First-principles data

[DFT-r2SCAN] LiGa₂TaN₄ (space group Pc, No. 7): bulk modulus = 138 GPa
[r2SCAN+rVV10] Na₆WNiAs₄ (space group I222, No. 23): bulk modulus = 34 GPa
[DFT-r2SCAN] HfZr₂Ta₂O₁₁ (space group C2, No. 5): bulk modulus = 192 GPa
[DFT-r2SCAN] Sc3In5O12 (space group R-3): bulk modulus = 174 GPa
[DFT-PBEsol] Be₂Ge₅N₈ (space group P2₁/m, No. 11): bulk modulus = 159 GPa
[DFT-r2SCAN] TiVON (space group P4/mmm, No. 123): bulk modulus = 246 GPa
[r2SCAN+U] Mg₄FeO₅ (space group I4/m, No. 87): bulk modulus = 168 GPa; vs observed: Mg0.8Fe0.2O (alloy, cubic B1 (rocksalt), high-spin, Fm-3m): bulk modulus 158 GPa (300 K, synchrotron powder XRD in diamond-anvil cell)
[DFT-r2SCAN] Pd3Cu3Sn2 (space group P-6m2): bulk modulus = 143 GPa
[DFT-r2SCAN] Re₈RuOs (space group C2, No. 5): bulk modulus = 386 GPa
[DFT-r2SCAN] BaPd2Al2 (space group P4/nmm): bulk modulus = 64 GPa
[r2SCAN+rVV10] Na₂PrAsSeS₃ (space group P2₁, No. 4): bulk modulus = 31 GPa
[DFT-r2SCAN] Fe₂Pd (space group Immm, No. 71): bulk modulus = 170 GPa